anti-Ruddlesden-Popper Ca4Sb2O, under biaxial strain of +1.6% in the (001) plane / PBE+D3(BJ) / hole effective mass (harmonic mean over directions) 0.303 m0 / energy relative to the unstrained structure 4.628 meV atom⁻¹ / mean biaxial stress (tension positive) 1.779 GPa
cubic K3Sb in Fm-3m, pressurized to 4 GPa / r2SCAN / hole effective mass (harmonic mean over directions) 0.974 m0
brookite TiO2, +1% (001) biaxial strain, out-of-plane dimension fixed / PBEsol / hole effective mass (harmonic mean over directions) 1.497 m0; vs lab value: unstrained TiO2 (anatase, I41/amd): hole mass 0.8 m_e
Li3Bi in Fm-3m, pressurized to 2 GPa / LDA / hole effective mass (harmonic mean over directions) 0.207 m0
GaBNP in P-6m2, +1% (0001) biaxial strain, out-of-plane dimension fixed / LDA / hole effective mass (harmonic mean over directions) 0.221 m0 / energy relative to the unstrained structure 4.931 meV atom⁻¹ / mean biaxial stress (tension positive) 5.614 GPa
HfSiO4 in Cmmm / PBEsol / hole effective mass (harmonic mean over directions) 1.648 m0
InAl3AsSb3 in Cm / PBEsol / hole effective mass (harmonic mean over directions) 0.130 m0
alpha-cristobalite SiO2 in P41212, +2% uniaxial strain along [110] / PBEsol / hole effective mass (harmonic mean over directions) 1.691 m0 / energy relative to the unstrained structure 0.540 meV atom⁻¹ / uniaxial tensile stress (negative in compression) 1.040 GPa
In3GaSe2S2 in P3m1, under biaxial strain of -2% in the (0001) plane / PBE+D3(BJ) / hole effective mass (harmonic mean over directions) 0.267 m0 / energy relative to the unstrained structure 6.465 meV atom⁻¹ / mean biaxial stress (tension positive) -1.958 GPa
Cu6STeCl2 in C2 / PBE (remark: doubtful) / hole effective mass (harmonic mean over directions) 0.930 m0
InAlO3 in R3c / r²SCAN+D4 (remark: doubtful) / hole effective mass (harmonic mean over directions) 2.789 m0
Li4OS in P-43m / PBE / hole effective mass (harmonic mean over directions) 1.756 m0
BaSnZr2O6 in Pmm2, under biaxial strain of +1% in the (001) plane / r2SCAN (remark: doubtful) / hole effective mass (harmonic mean over directions) 2.049 m0
ScPb2SbO6 in P4/mmm, -1% uniaxial strain along [110] / optB88-vdW / hole effective mass (harmonic mean over directions) 0.584 m0
ScPb2TaO6 in Pmm2 / optB88-vdW (remark: doubtful) / hole effective mass (harmonic mean over directions) 0.550 m0
ScAl2BN4 in P3m1 / PBE / hole effective mass (harmonic mean over directions) 1.025 m0
Rb3NbO8 in I-42m, under biaxial strain of -0.5% in the (100) plane / PBE (remark: doubtful) / hole effective mass (harmonic mean over directions) 4.572 m0
cubic CsPbBr3 in Pm-3m, -0.75% biaxial strain in the (001) plane / AM05 / hole effective mass (harmonic mean over directions) 0.150 m0 / energy relative to the unstrained structure 0.835 meV atom⁻¹ / mean biaxial stress (tension positive) -0.431 GPa; vs lab value: unstrained CsPbBr3 (Pnma): hole mass 0.24 m_e (single crystal, angle-resolved photoelectron spectroscopy)
GaS in P63mc / LDA / hole effective mass (harmonic mean over directions) 0.361 m0
Y2CdS4 thiospinel, under biaxial strain of +1.5% in the (001) plane / LDA / hole effective mass (harmonic mean over directions) 0.493 m0 / energy relative to the unstrained structure 2.396 meV atom⁻¹ / mean biaxial stress (tension positive) 1.073 GPa
MgZnAl4O8 in F-43m / PBE (remark: doubtful) / hole effective mass (harmonic mean over directions) 1.078 m0
beta-Si3N4 in P63/m, at 10 GPa / rSCAN / hole effective mass (harmonic mean over directions) 0.997 m0
Li6O2ClBr in P4/mmm, under biaxial strain of +1% in the (001) plane / LDA (remark: doubtful) / hole effective mass (harmonic mean over directions) 1.050 m0
Sn3GeSi2N8 in Pm, -1% uniaxial strain along [001] / PBE (remark: doubtful) / hole effective mass (harmonic mean over directions) 3.358 m0
La4O3S3 in P2/m, pressurized to 1.5 GPa / PBEsol+D3(BJ) (remark: doubtful) / hole effective mass (harmonic mean over directions) 0.592 m0
W3MoSe6Te2 in Pmm2 / LDA / hole effective mass (harmonic mean over directions) 0.995 m0
TiSiO4 in Cmmm, under biaxial strain of +0.5% in the (001) plane / PBE / hole effective mass (harmonic mean over directions) 2.015 m0 / energy relative to the unstrained structure 0.578 meV atom⁻¹ / mean biaxial stress (tension positive) 1.964 GPa
Ge2SbScTe5 in P3m1 / PBE / hole effective mass (harmonic mean over directions) 0.121 m0
alpha-SnS in Pnma, +1% uniaxial strain along [001] / revPBE / hole effective mass (harmonic mean over directions) 0.309 m0; vs lab value: unstrained SnS (orthorhombic, Pnma): hole mass 0.95 m_e (density-of-states)
3C-SiC in F-43m / SCAN / hole effective mass (harmonic mean over directions) 0.474 m0; vs lab value: hole mass 0.45 m_e (3C)
InGa2N3 in I-4m2 / LDA / hole effective mass (harmonic mean over directions) 0.223 m0
Ba2NF in P-3m1 / GLLB-SC (remark: doubtful) / hole effective mass (harmonic mean over directions) 2.523 m0